First-principles data

formula, symmetry, system, functional, remark, result, observed
rock-salt potassium fluoride, -, "(110) surface, 15.0 Å thin film", r2SCAN+D3(BJ)-ATM, -, conduction band minimum below the vacuum level 0.41 eV, -
LiBaB3S6, Cc, -, PET-OMAD-S (machine-learned potential), -, volume 21.8 Å³/atom, volume 22.00 Å³/atom (diffraction)
RhPtO4, "Cmmm, #65", "(010) surface, 9.7 Å thin film", PBE, -, N(E) within ~0.2 eV of EF 0.622 states/eV per atom, -
Hf2Se3S, "Cm, #8", -, PBEsol, doubtful: the gap is so narrow that the bands may be inverted, mh* (harmonic average over directions) 0.241 m_e, -